Simulation summary

Formula	Space group	System	Functional	Remark	Ionization potential (IP) [eV]	observed
RaBe2P2(100) surface	I4/mmm	7.5 Å film	BEEF-vdW	-	4.3	-
FrLuS2(11-20) surface	P6_3/mmc	7.9 Å film	HSE12	-	4.8	-
SnS (tin(II) sulfide)	I4/m	(100) facet, 5.5 Å film	r2SCAN	-	5.1	SnS (Pnma): ionisation energy = 4.71 eV (single crystal, (100) face, XPS valence band edge and secondary electron cutoff)
BaPtTeO6(11-20) surface	P312	5.3 Å film	r2SCAN	doubtful: the cells may differ in a second way, such as a distortion that only some of them made, so their differences needn't come from the stated change	6.1	-
CuPbAsO4(010) surface	P-1	11.4 Å film	HISS+SOC	-	7.0	-
ordered Mg0.4Zn0.6S(100) surface	I-4m2	7.7 Å film	HSE06	-	7.0	-
LiCNS	Pnma	(010) surface, 9.1 Å film	r²SCAN+D3(BJ)-ATM	-	6.3	-
hexagonal diamond silicon(10-11) surface	-	10.3 Å film, hydrogen-capped	PBEsol	-	4.6	-
SnBiSe3(010) surface	P2_1/m	8.1 Å film	WC	-	4.8	-
CaSn2S5	Pmmn	atomically thin sheet, 2 layers	r²SCAN+D3(BJ)	-	6.6	-
HfZrSSe3	Cm	sheet, 3 layers	HSE06+D3	doubtful	6.3	-
Ti3VO8(010) surface	Immm	9.7 Å film	rMS-RPBEl	-	5.9	-